Simulation summary

Na2LiGaI4 in I4/mmm by r2SCAN => atomic volume 32.9 Å^3/atom
ZnCdHg2SeTe3 in No. 25 by N12 => K0 41 GPa
SrMgAu2 in No. 123 by PET-OMat-S (machine-learned potential) => K0 53 GPa
Zr3Sc3Ru2Pd4 in No. 139, +1.6% (110) biaxial strain by r2SCAN => density of states within about 0.4 eV of the Fermi energy 0.644 states/eV per atom, average in-plane normal stress (+ tensile, − compressive) 3.729 GPa
CaMgAgLa in No. 44 by AM05 => density of states within about 0.4 eV of the Fermi energy 0.792 states/eV per atom, CaMg2La–CaAg2La mixing energy (Fm-3m endmembers as reference) 45.81 meV per atom
GaAl3Sb4 in No. 121 by PET-OMAD-S (machine-learned potential) => elastic constant C44 37.10 GPa, Poisson's ratio νH in the Hill approximation 0.248, empirical-model Hv 4.345 GPa, longitudinal sound velocity vl (polycrystalline) 4.334 km/s, aggregate shear-wave velocity VS 2.510 km/s, Debye temperature from elastic constants 270.0 K
Zn4SSe2Te in No. 25 by Stillinger-Weber (force field) (remark: without LO-TO splitting) => maximum zone-center phonon frequency (no LO-TO splitting) 428 1/cm
Ba2CrNbSO5 in No. 107 by LAK (remark: not the ground state) => magnetic moment 0.30 Bohr magnetons per atom
Gd3Na2InS6 in No. 12 by r2SCAN => K0 45 GPa
Zr4GaSi in No. 97 by MACE-MPA-0 (machine-learned potential) (remark: without LO-TO splitting) => maximum zone-center phonon frequency (no LO-TO splitting) 226 1/cm
Hf4SSe7 in No. 156 by optB88-vdW (remark: doubtful: it includes the strain energy of another functional's geometry) => formation energy per atom -1.48 eV atom⁻¹
cuprous hexafluoroantimonate (CuSbF6) in No. 148 by r2SCAN => magnetic moment 0.01 Bohr magnetons per atom
Co2Pt2NiAl in No. 99 by PBEsol => aggregate shear-wave velocity VS 2.780 km/s, Debye temperature from elastic constants 399.8 K
TiP2O6F2 in No. 164, +0.75% (0001) biaxial strain by SevenNet-l3i5+D3(BJ) (machine-learned potential) => atomic volume 13.1 Å^3/atom
EuAs2O4I in No. 123 by PBEsol => atomic volume 15.6 Å^3/atom
fergusonite yttrium orthoniobate in No. 15 by r2SCAN => formation energy per atom -3.53 eV atom⁻¹
SrYAuSeTe2 in No. 63 by HSE06 => lattice constant a 4.345 angstrom, b-axis length 14.55 angstrom, lattice parameter c 10.83 angstrom, theoretical density 6.860 g/cm3, avg. NN distance rNN 2.826 angstrom, mean Au–neighbor distance (4 nearest neighbors) 2.708 angstrom
Mg6HgO7 in No. 166 by PET-MAD-S 1.6 (machine-learned potential) (remark: without LO-TO splitting) => maximum zone-center phonon frequency (no LO-TO splitting) 667 1/cm
IrNiIn4 in No. 123 by HSE06 => calculated band-gap energy 0.00 eV
Nb4CN in Cmmm by r2SCAN => formation energy per atom -0.74 eV atom⁻¹
Ga4PAs2Sb in I-4 by LC-ωPBE => calculated band-gap energy 5.66 eV
Te2As2S in R-3m by r²SCAN+D3(BJ) => formation energy per atom -0.06 eV atom⁻¹
silicon(IV) fluoride (SiF4) in No. 217, at p = 6 GPa by rVV10 => atomic volume 12.0 Å^3/atom
Ca2Br3F in No. 224 by r²SCAN+D3(BJ)-ATM => direction-averaged hole mass mh (harmonic mean) 0.710 m_0, highest zone-center phonon frequency of the computed cell 247.5 1/cm
LaAu2Zn2 in No. 139, +1.5% [001] uniaxial strain by r2SCAN => atomic volume 20.9 Å^3/atom
LiTlBr2 in No. 63 by SevenNet-l3i5 (machine-learned potential) (remark: without LO-TO splitting) => maximum zone-center phonon frequency (no LO-TO splitting) 322 1/cm
As2O3 in Fdd2 by r2SCAN (remark: without LO-TO splitting) => maximum zone-center phonon frequency (no LO-TO splitting) 823 1/cm; vs experimental value: As2O3 (P21/c): highest zone-centre phonon = 814 cm⁻¹ (Raman)
Cs2K2Cu3Ag in No. 25 by AM05 => atomic volume 37.1 Å^3/atom
AlB2N3 in No. 115, +1.5% (001) biaxial strain by PET-OMAD-S (machine-learned potential) => strain energy 5.903 meV per atom, average in-plane normal stress (+ tensile, − compressive) 8.549 GPa
SnSi6C in No. 8 by r2SCAN => formation energy per atom 0.22 eV atom⁻¹
MnAgGa in P63/mmc by HSE06 => calculated band-gap energy 0.00 eV
Mg2LaAs2 in No. 164 by PET-OMat-S (machine-learned potential) => atomic volume 24.4 Å^3/atom